1. ScCuCr2S4 (space group P4/mmm): RPBE (remark: doubtful: it includes the strain energy of another functional's geometry) energy of formation -0.56 eV/atom
2. In4Ga3As7 (space group R3m), R3m order with 29% unlike pairs: SevenNet-l3i5 (machine-learned potential) elastic constant C44 21.67 GPa
3. HfZrTi₂O₈ (space group Pm): PBE shortest distance from Hf to its first shell of neighbours 1.961 Å, longest distance from Hf to its first shell of neighbours 2.093 Å
4. spinel cobaltosic oxide, +2.4% biaxial strain in the (111) plane: PW91 largest spin moment on one atom 2.275 μB; vs expt.: unstrained Co3O4 (normal spinel, Fd-3m): ordered moment 3.02 μB (for Co)
5. TiWN (space group P31m), -2.4% biaxial strain in the (0001) plane: LDA density of states within about 0.2 eV of the Fermi level 0.409 states/eV per atom
6. SrPbCrNbO₆ (space group F4̄3m): PBE lattice constant a 7.966 Å, density 7.040 g/cm³, mean distance to the nearest neighbour 2.154 Å
7. BaNCTeCl (space group P2₁/m), +1.2% biaxial strain in the (100) plane: PBE longest distance from C to its first shell of neighbours 1.184 Å, strain normal to the (100) plane -0.795 %
8. CsCl-type IrGa (space group Pm-3m): r2SCAN (remark: doubtful: differences from other cells or methods may come from unequal k-meshes, smearings or other settings) longitudinal speed of sound in a polycrystal 4.466 km/s, transverse speed of sound in a polycrystal 1.826 km/s, elastic Debye temperature 255.9 K
9. CaMnN₂ (space group P6₃/mmc), +0.5% biaxial strain in the (11-20) plane: PBE net moment 0.74 μB/atom
10. Rb₂LiSbI₆ (space group Fm3̄m): r2SCAN mean electron mass 0.36 m_e
11. BaCaMg4Bi4 (space group P2/m): PET-OMat-S (machine-learned potential) (remark: without LO-TO splitting) top optical phonon 236 cm-1
12. Li₆ZnCl₈ (space group Fm3̄m): LDA lowest optical phonon at the zone centre (negative if imaginary) 102.4 cm⁻¹
13. full-Heusler CrCo₂Al, +2.4% biaxial strain in the (001) plane: LDA density of states within about 0.2 eV of the Fermi level 1.030 states/eV per atom, mean Fermi velocity 1.225 10⁵ m/s, spin polarisation near the Fermi level 97.47 %, largest spin moment on one atom 1.635 μB
14. Mg₅ZnO₆ (space group P31m): r²SCAN+D3(BJ) volume 11.6 Å³/atom
15. Na2La2Sn3O10 (space group I4/mmm): r²SCAN+D3(BJ) energy of formation -2.39 eV/atom
16. zinc tin nitride (space group Cm): PBEsol (remark: doubtful: it includes the strain energy of another functional's geometry) energy relative to the Pna21 order 111.6 meV/atom